Computed values

* L12 TiRh3: vdW-DF-cx unit-cell parameter a 3.806 Å [expt.: a = 3.823 Å (AuCu3 type, alloys with 73 to 80 at.% Rh)]
* zinc-blende CdS: OFR2 unit-cell parameter a 5.836 Å [expt.: a = 5.82 Å (zincblende, 300 K)]
* 1T-TiS2 (P-3m1, No. 164): vdW-DF3-opt2 formation enthalpy -1.40 eV per atom [expt.: formation enthalpy -407.1 kJ/mol (A (low-temperature solid), 298 K)]
* F4 Sn1 (I4/mmm, No. 139): r2SCAN+rVV10 mean atomic volume 12.7 Å3/atom [expt.: volume 13.01 Å³/atom (diffraction)]
* elpasolite Cs2AgBiBr6: DFT-HSE06 bulk modulus K 21 GPa [expt.: bulk modulus 27.3 GPa]
* wurtzite ZnS (P63mc): DFT-HSE06 modulus of elasticity in shear (isotropic) 34.1 GPa, isotropic Young's modulus 88.8 GPa, Poisson's ratio (polycrystalline average) 0.302, C11 122 GPa, C12 55.6 GPa, C13 43.3 GPa [expt.: shear modulus 33.3 GPa (single crystal), Young's modulus 87.3 GPa (single crystal), Poisson's ratio 0.31 (single crystal), C11 122 GPa (single crystal, ultrasonic), C12 60 GPa (wurtzite (2H), single crystal, 298 K), C13 50.9 GPa]
* ureyite (NaCrSi2O6): revPBE+D3 (remark: in its own antiferromagnetic order) magnetic moment per atom 0.00 Bohr magnetons per atom
* Lu1 Si1 (Cmcm, No. 63): revPBE+D3 unit-cell parameter a 4.083 Å, cell length b 10.116 Å, lattice constant c 3.698 Å [expt.: a = 4.15, c = 3.75 Å (on the paper's own axes)]
* CuHg(SeO3)2 (P21/c): optB86b-vdW spin moment of copper 0.58 Bohr magnetons
* cubic Laves phase GdAl2: revPBE spin moment of gadolinium 7.18 Bohr magnetons
* orthorhombic Al2W3O12: DFT-PBEsol modulus of elasticity in shear (isotropic) 40.1 GPa, isotropic Young's modulus 96.6 GPa, Poisson's ratio (polycrystalline average) 0.203, C11 85.4 GPa, C12 17.0 GPa, C13 14.6 GPa
* rock-salt NbC (Fm-3m): RPBE modulus of elasticity in shear (isotropic) 199 GPa, isotropic Young's modulus 486 GPa, Poisson's ratio (polycrystalline average) 0.221, C11 634 GPa, C12 119 GPa, C13 119 GPa [expt.: shear modulus 182 GPa, Young's modulus 580 GPa, Poisson's ratio 0.21 (fcc), C11 620 GPa (rock salt, single crystal), C12 200 GPa (rock salt, single crystal)]